CO2-III in Cmce (at 6 GPa) was studied in rVV10, where its volume equals 10.9 Å³ per atom. Measurements on CO2 (Pa-3) at ambient pressure find a volume of 14.82 Å³/atom (150 K, diffraction).